formula  space group  system  functional  remark  result  experiment
tetragonal silver indium sulfide  -  iridium substitutional on silver (Ir_{Ag}), sublattice concentration 1/8  DFT-r2SCAN  doubtful: the moment doesn't fit the electron count, so bands are partly filled on this k-mesh  cell spin magnetic moment 1.259 Bohr magnetons; largest local magnetic moment (spin contribution) 0.662 Bohr magnetons  -
Mg₄Rh₈Al₃Si  Pm3̄m  -  DFT-r2SCAN  -  formation energy from the elements -0.89 eV per atom  -
InAlTe3  Cmc21  -  r2SCAN+D3(BJ)-ATM  -  electron effective mass 0.52 m_0  -
Ga2TeSe  P3m1  neutral Ga vacancy (site 6 of 6), 36-atom cell, from the pure elements  r2SCAN+D3(BJ)  -  E_f 2.18 eV  -
CaNb2O6  C2/m  -  DFT-PBEsol  -  formation energy from the elements -2.92 eV per atom  CaNb2O6 (Pbcn): formation enthalpy -2664 kJ/mol (powder, 298.15 K)
KInS(001) surface  Cmcm  12.0 Å thick layer  TM  -  CBM depth below vacuum 2.74 eV  -
Al₂BPAs₂(112̄0) surface  P3m1  3.7 Å thick layer  DFT (LDA)  -  valence band maximum below the vacuum level 5.15 eV  -
Nb₂MoGa₂(101) surface  P4/mbm  10.9 Å thick layer  DFT-r2SCAN  -  WF 4.01 eV  -
Ba₂OFAt  C2/m  neutral barium vacancy (V_{Ba}) (5-fold site), 30-atom simulation cell  HLE17  doubtful  cell spin magnetic moment 0.000 Bohr magnetons; largest local magnetic moment (spin contribution) 0.719 Bohr magnetons  -
Na2CdTiO4  I-4  -  DD-r2SCANH  -  calculated widest gap in the density of states around E_F 5.918 eV; calculated electronic gap between occupied and empty levels 5.918 eV  -
Mn₅Si(101̄0) surface  P6̄2m  3.7 Å thick layer  DFT-r2SCAN  doubtful: the cell isn't fully relaxed  magnetic moment per atom 3.35 μB/atom  -
LaFAt₂  R3m  -  rVV10  -  reciprocal of the direction-averaged inverse hole effective mass 0.508 m_0; Hill shear modulus 13.48 GPa; Young's modulus (Voigt–Reuss–Hill average) 35.05 GPa; C11 71.19 GPa; C12 31.13 GPa  -
Co₂Al₃(001) surface  I4/mmm  14.1 Å thick layer  DFT-r2SCAN  -  magnetic moment per atom 0.26 μB/atom  -
Fe2Ni3Cu  P4/mmm  -  PET-OMat-S (machine-learned potential)  -  Hill shear modulus 76.20 GPa; Young's modulus (Voigt–Reuss–Hill average) 198.6 GPa; C11 296.2 GPa; C12 56.22 GPa; C13 141.6 GPa; C33 243.1 GPa  -
AgP2VS6  P2/c  -  rVV10  not the ground state  mean interlayer d-spacing 6.460 Å  -
MoPt₂Si₂Ge  -  slab cut parallel to the (010) plane, thickness t ≈ 9 Å (ordered-cell indices), Ni substitution at the outermost Si sites  HSE12s  -  WF 4.57 eV  -
SrPd₄Si₂(001) surface  P4₂/mnm  5.6 Å thick layer  r2SCAN+SOC  -  N(E) within ~0.2 eV of E_F 0.371 states/eV per atom  -
Nb₃Rh  P4/mmm  neutral niobium vacancy (V_{Nb}) (next to 8 Nb), 32-atom simulation cell  DFT-PBEsol  -  N(E) within ~0.4 eV of E_F 0.936 states/eV per atom  -
Au₄InSn₂(010) surface  Pbam  5.2 Å thick layer  DFT-HSE06  doubtful: it includes the strain energy of another functional's geometry  surface energy σ 0.57 J/m2  -
MgLaRu(101̄0) surface  P6̄2m  12.5 Å thick layer  DFT-r2SCAN  -  WF 2.75 eV  -
LaYZn₂In₂(112̄0) surface  P3̄m1  4.6 Å thick layer  DFT-HSE06  doubtful: it includes the strain energy of another functional's geometry  surface energy σ 1.09 J/m2  -
Au₅AgSi  P4/mmm  neutral native silver interstitial (Agᵢ), 28-atom simulation cell  AM05  -  N(E) within ~0.4 eV of E_F 0.296 states/eV per atom  -
ordered Co₃Al₃.₅Ga₀.₅  Pm  -  DFT-HSE06  doubtful: it includes the strain energy of another functional's geometry  formation energy from the elements -0.26 eV per atom  -
VMoSb₄  Cm  -  DFT-r2SCAN  -  cell parameter a 10.05 Å; b lattice parameter 3.624 Å; cell length c 8.105 Å  -